Computed values

In experiments on unstrained SnS2 (P-3m1), the highest zone-centre phonon is 339 cm⁻¹ (single crystal, room-temperature far-infrared reflectivity). Within HSE06+D3, 1T-tin disulfide (+1.5% shear, axes [0001] and [11$\bar{2}$0]) (remark: without LO-TO splitting) is found to have a top optical phonon of 354 cm-1.
Ga$_3$AlN$_2$P$_2$ (#156) was studied in HSE06 hybrid DFT, where its computed band gap equals 0.00 eV.